Calculated properties

KCl by DFT-LDA => single-crystal elastic constant C44 6.35 GPa, Poisson's ratio (Voigt–Reuss–Hill average) 0.294, longitudinal wave velocity of the polycrystalline aggregate 4.301 km/s, isotropic aggregate V<sub>S</sub> 2.322 km/s, θ<sub>D</sub> from the mean sound velocity 254.7 K [experimental value: C44 6.31 GPa (NaCl type, single crystal, 298 K, adiabatic), Poisson's ratio 0.27 (sylvite), longitudinal speed of sound 4.11 km/s (sylvite, polycrystal, pore-free evaporite rock, mean value), transverse speed of sound 2.17 km/s (from the shear modulus and density), Debye temperature 224 K (273 K, from elastic constants)]
TiCuAl [P3m1] by GGA-PBEsol => single-crystal elastic constant C44 43.33 GPa, Poisson's ratio (Voigt–Reuss–Hill average) 0.322, longitudinal wave velocity of the polycrystalline aggregate 5.770 km/s, isotropic aggregate V<sub>S</sub> 2.954 km/s, θ<sub>D</sub> from the mean sound velocity 404.9 K
ordered Hg<sub>0.5</sub>Zn<sub>0.5</sub>Te [P3m1] by PET-OMAD-S (machine-learned potential) => single-crystal elastic constant C44 14.04 GPa, Poisson's ratio (Voigt–Reuss–Hill average) 0.338, longitudinal wave velocity of the polycrystalline aggregate 3.044 km/s, isotropic aggregate V<sub>S</sub> 1.507 km/s, θ<sub>D</sub> from the mean sound velocity 159.9 K
HgBeS2 [R3m] by PET-OMAD-S (machine-learned potential) => single-crystal elastic constant C44 33.44 GPa, Poisson's ratio (Voigt–Reuss–Hill average) 0.311, longitudinal wave velocity of the polycrystalline aggregate 4.291 km/s, isotropic aggregate V<sub>S</sub> 2.247 km/s, θ<sub>D</sub> from the mean sound velocity 279.8 K
ZnCSe3 [R-3c] by MACE-MPA-0 (machine-learned potential) => single-crystal elastic constant C44 9.83 GPa, Poisson's ratio (Voigt–Reuss–Hill average) 0.369, longitudinal wave velocity of the polycrystalline aggregate 3.339 km/s, isotropic aggregate V<sub>S</sub> 1.521 km/s, θ<sub>D</sub> from the mean sound velocity 183.2 K
LaLuO<sub>3</sub> [P-6m2] by PET-OMat-S (machine-learned potential) => single-crystal elastic constant C44 19.17 GPa, Poisson's ratio (Voigt–Reuss–Hill average) 0.359, longitudinal wave velocity of the polycrystalline aggregate 4.941 km/s, isotropic aggregate V<sub>S</sub> 2.314 km/s, θ<sub>D</sub> from the mean sound velocity 285.7 K
TiSiC<sub>2</sub> [R3m] by PET-MAD-S 1.6+D3(BJ) (machine-learned potential) => single-crystal elastic constant C44 66.10 GPa, Poisson's ratio (Voigt–Reuss–Hill average) 0.272
B1 CaS, pressure: 3 GPa by GGA-PBEsol => single-crystal elastic constant C44 33.82 GPa, Poisson's ratio (Voigt–Reuss–Hill average) 0.242, longitudinal wave velocity of the polycrystalline aggregate 6.951 km/s, isotropic aggregate V<sub>S</sub> 4.055 km/s, θ<sub>D</sub> from the mean sound velocity 482.1 K